Crystal, Symmetry, Case, Functional, Result, observed
Zn4CdTe4S, #44, (110) surface plane, r2SCAN+rVV10, surface energy per unit area 0.62 J/m^2, -
PbTeSe3, #62, -, r2SCAN+rVV10, D_calc 6.85 g/cc; energy relative to competing phases 7 meV per atom; cohesive energy (E_coh) 3.01 eV atom⁻¹, -
AgRh2S4 (silver rhodium sulfide), #227, -, r2SCAN meta-GGA, formation energy per atom -0.49 eV atom⁻¹, -
K2NiF4-type ZrBa2S4, -, (001) surface plane, r2SCAN+rVV10, surface energy per unit area 0.50 J/m^2, -
Mn-Co-Al compound MnCo6Al5, #65, -, r2SCAN meta-GGA, magnetic moment 0.00 μB per atom, -
Al7Cu8BO16, #166, -, B3LYP, theoretical electronic band gap 3.56 eV, -
Cu2GaBO4, I-4, -, r2SCAN meta-GGA, cell volume per atom 9.8 Å³ per atom, -
AlMoB MAB phase, -, -, r2SCAN meta-GGA, formation energy per atom -0.49 eV atom⁻¹, "formation enthalpy = -132 kJ/mol (layered orthorhombic AlMoB, ceramic, 298 K, thermal analysis and calorimetry with literature data for MoB and Al)"